First-principles data

antifluorite dimagnesium plumbide(110) slab, 14.7 Å thick film / GGA-PBE / calculated band gap: 0.00 eV
bcc molybdenum(110) slab, 17.6 Å thick film / revPBE / calculated band gap: 0.00 eV [experiment: bulk Mo (Im-3m): band gap 0 eV (a metal, no gap)]
InAl3(0001) slab [P63/mmc, no. 194], 12.8 Å thick film / RPBE / calculated band gap: 0.00 eV
ZrTiO4 [P21], (001) surface, 10.3 Å film / HSE / calculated band gap: 3.88 eV [experiment: bulk ZrTiO4 (alloy, Pbcn): band gap 3.65 eV (diffuse reflectance at room temperature)]
Bi2Te2Se [R-3m, no. 166], atomically thin sheet, 1L / MS2 / calculated band gap: 0.99 eV [experiment: Bi2Te2Se (R-3m): band gap 0.3 eV (n-type)]
PbSi2Ge3(100) slab [I-4m2, no. 119], 4.1 Å thick film / LDA / calculated band gap: 0.00 eV
AlInPAs [Pm, no. 6] / HSE / calculated band gap: 1.72 eV
t-hafnium dioxide(100) slab, 7.0 Å thick film / GGA-PBE / calculated band gap: 3.82 eV [experiment: HfO2 (phase not stated): band gap 6.0 eV (gate dielectric)]
wurtzite zinc monoxide [P63mc, no. 186] / mBJ / calculated band gap: 2.58 eV [experiment: band gap 3.2 eV (300 K)]
Sn2S3Se [Pmc21, no. 26], atomically thin sheet, 2 layers thick / HSE03 / calculated band gap: 1.41 eV
sinoite (disilicon dinitride oxide), (110) facet, 9.4 Å thick film / PBE+D3(BJ) / calculated band gap: 3.64 eV
vacancy-ordered double perovskite rubidium hexachlorotellurate(IV), (111) facet, 6.1 Å thick film / HSE06@PBE / calculated band gap: 3.58 eV [experiment: bulk Rb2TeCl6 (Fm-3m): optical gap 2.38 eV (300 K, diffuse reflectance)]
BiSb3S4Te2, atomically thin sheet / HSEsol / calculated band gap: 1.51 eV
α-nickel sulphide [P63/mmc, no. 194] / LDA / calculated band gap: 0.00 eV [experiment: band gap 0.15 eV (hexagonal NiAs-type, low-temperature phase, single crystal, optical reflectivity)]
AlIn2Ga3N6 [C2/m, no. 12] / LDA / calculated band gap: 0.51 eV
1T-HfSe2 [P-3m1], sheet, 5 layers / PBE0@PBE / calculated band gap: 1.77 eV [experiment: bulk HfSe2 (P-3m1): band gap 1.13 eV]
In2AlGaAs3Sb [Pmm2, no. 25] / HSE06+D3(BJ) / calculated band gap: 0.95 eV
SrCaScVO6 [I-4] / HSE / calculated band gap: 2.85 eV
Pb2SSe [R-3m, no. 166] / r²SCAN / calculated band gap: 0.54 eV [experiment: PbS0.5Se0.5 (alloy, Fm-3m): band gap 0.33 eV (300 K)]
BiSbI6 [R3, no. 146], atomically thin sheet, 2 layers thick / HSE06@PBE / calculated band gap: 2.84 eV
KNi2S2 [I4/mmm], (101) surface, 3.7 Å film / r²SCAN / calculated band gap: 0.00 eV [experiment: bulk KNi2S2 (I4/mmm): band gap 0 eV (a metal, no gap)]
Al2InGa3Sb6 [Cm] / HSE03 / calculated band gap: 0.58 eV
Al2NP [R3m], (11-20) surface, 3.4 Å film / HSE / calculated band gap: 3.57 eV
YSc4N5(110) slab [I4/m, no. 87], 20.4 Å thick film / GGA-PBEsol (remark: doubtful: the gap is so narrow that the bands may be crossed or inverted) / calculated band gap: 0.12 eV